First-principles data

Crystal & Symmetry & Case & lab value & Functional & Result \\
\hline
HfZrGe2O8 & No. 82 & - & - & PW91 & calculated lowest direct band-gap energy E_dir 4.058 eV \\
CdZnSSe & No. 25 & +1.6% strain along the [001] axis, no transverse cell relaxation & Cd0.5Zn0.5S0.5Se0.5 (wurtzite, P63mc): band gap 2.43 eV (film, 300 K, optical transmission) & MS2 & calculated band-gap energy 1.1 eV \\